DFT results

Within optB86b-vdW, NbGe [Fm-3m] is found to have a density of states within about 0.2 eV of the Fermi energy of 0.776 states/eV per atom, a mean Fermi speed of 4.664 10⁵ m/s, a shear modulus (VRH average) of 53.12 GPa, a polycrystalline Young's modulus (Hill) of 142.3 GPa, a stiffness matrix element C11 of 349.5 GPa and a stiffness matrix element C12 of 46.42 GPa.

Within DFT (PBEsol), NbZrTi2Ge2Si6 [C222] (+1.6% equibiaxial strain in (010)) is found to have a volume per atom of 15.4 Å3/atom.

ordered LiCd0.5Zn0.5F3 [R3] was studied in HSE06@PBE, where its calculated E_g equals 6.29 eV.

GaBNP [P-6m2] (+1% biaxial strain in the (0001) plane) was studied in PBE+D3(BJ), where its lattice strain perpendicular to the (0001) planes equals -0.197 %.

Within PET-OMat-S (machine-learned potential), TlSbTe2 [R-3m] is found to have a wavenumber of the lowest-lying optical phonon at the Brillouin zone centre (negative if imaginary) of 32.92 cm⁻¹.

PdFeHfSi2 [I-4m2] was studied in DFT (PBEsol) (remark: doubtful: it includes the strain energy of another functional's geometry), where its ΔH_f equals -0.67 eV atom⁻¹.

BiAu2 [P63/mmc] (pressure: 0.5 GPa) was studied in DFT (PBEsol), where its relative change in volume ΔV/V_0 equals -0.448 %.

W5HfN6 [P-6m2] was studied in DFT (PBE) (remark: doubtful: it includes the strain energy of another functional's geometry), where its ΔH_f equals -0.14 eV atom⁻¹.

L11 CuNi [R-3m] was studied in DFT (PBEsol), where its net magnetization equals 0.10 μB/atom.

MnCdTe2 [Cm] (uniaxial strain ∥ [010]: +1.5%) was studied in PW91, where its calculated E_g equals 1.06 eV. When unstrained MnCdTe2 (alloy, F-43m) is measured, the band gap is 2.1 eV (293 K, optical absorption edge).

BaSrCaMgSi2O8 [P3m1] (+1.5% uniaxial strain along [0001]) was studied in PET-OMAD-S (machine-learned potential), where its strain energy equals 1.914 meV per atom and its uniaxial stress (tension positive) equals 3.150 GPa.

Within DFT (PBE), ordered Hf0.25Zr0.5Ti0.25O2 [Cmmm] (-3% (001) biaxial strain, out-of-plane dimension fixed) is found to have a wavenumber of the lowest-lying optical phonon at the Brillouin zone centre (negative if imaginary) of 23.03 cm⁻¹, an ε_∞ (isotropic average) of 5.590 and a mean long-wavelength refractive index of 2.364.

Within DFT (PBEsol), Sc3PO7 [R3m] (remark: doubtful) is found to have an average electron effective mass of 5.66 m0.

CdNiMn2Sb2 [R3m] was studied in DFT (PBEsol), where its unit-cell parameter a equals 3.988 Å, its c-axis length equals 26.11 Å, its mass density equals 7.266 g/cm^3, its average distance from each atom to its closest neighbor equals 2.568 Å, its shortest center-to-vertex distance in the Sb coordination polyhedron equals 2.467 Å and its largest Sb–ligand distance in the first coordination shell equals 2.988 Å.

Within DFT (PBE), ZrHfAl4C5 [R3m] (+1.5% strain along [11-20], no Poisson relaxation) is found to have an average distance from each atom to its closest neighbor of 2.096 Å, a shortest center-to-vertex distance in the C coordination polyhedron of 1.953 Å and a largest C–ligand distance in the first coordination shell of 2.400 Å.

AlBiHgTe4 [I-4] (fixed HgInAlTe4 cell) was studied in DFT (PBEsol), where its calculated E_g equals 0.00 eV.